{"compound": "Co3Pd", "space_group": "P63/mmc", "method": "WC", "net magnetic moment [μB/atom]": 1.43}
{"compound": "La3Pt2Pd2Ge4", "space_group": "Immm", "system": "neutral Pt-on-Ge antisite (3-fold site), 33-atom cell", "method": "r2SCAN", "mean outward shift of the defect site's first shell of neighbours [Å]": 0.092, "largest shift of a host atom [Å]": 0.126}
{"compound": "Cd4ZnSeTe4 (100) surface", "space_group": "I-4m2, #119", "system": "4.5 Å film", "method": "optPBE-vdW", "electron affinity [eV]": 3.84}
{"compound": "ordered Cd0.2Hg0.8Te (100) surface", "space_group": "Imm2, #44", "system": "4.6 Å film", "method": "PET-MAD-S 1.6 (machine-learned potential)", "surface energy [J/m2]": 0.17}
{"compound": "Sr3MgIn", "space_group": "Cmcm", "system": "(001) surface, 11.5 Å film", "method": "r2SCAN+SOC", "density of states within about 0.2 eV of the Fermi level [states/eV per atom]": 0.661}
{"compound": "spinel ZnAl2Se4", "observed": "ZnAl2Se4 (I-4): volume 23.58 Å³/atom (diffraction)", "method": "PBEsol", "volume [Å³/atom]": 21.0}
{"compound": "Mg4ZnGa (110) surface", "space_group": "P4/mmm, #123", "system": "9.2 Å film", "method": "PET-OMat-S (machine-learned potential)", "surface energy [J/m2]": 0.59}
{"compound": "full-Heusler ZrNi2Sn (110) surface", "system": "11.0 Å film", "method": "HSE06", "work function [eV]": 4.01}
{"compound": "Ba3La4O9", "space_group": "R3", "system": "Sc substituting for La (site 4 of 4), 1 in 8", "method": "MACE-MPA-0 (machine-learned potential)", "substitution energy [eV]": -0.58}
{"compound": "Pt2CuAl3", "space_group": "P-4m2, #115", "system": "substitutional Pb on the Al site (next to 4 Pt), 1 in 12", "method": "r2SCAN+rVV10", "density of states within about 0.4 eV of the Fermi level [states/eV per atom]": 0.377}
{"compound": "chalcopyrite MgSiAs2", "system": "substitutional Re on the Mg site, 1 in 16", "method": "MACE-MPA-0 (machine-learned potential)", "substitution energy [eV]": 3.04}
{"compound": "Nb4GaC2P", "space_group": "P-6m2, #187", "method": "HSE06", "density of states within about 0.4 eV of the Fermi level [states/eV per atom]": 0.307}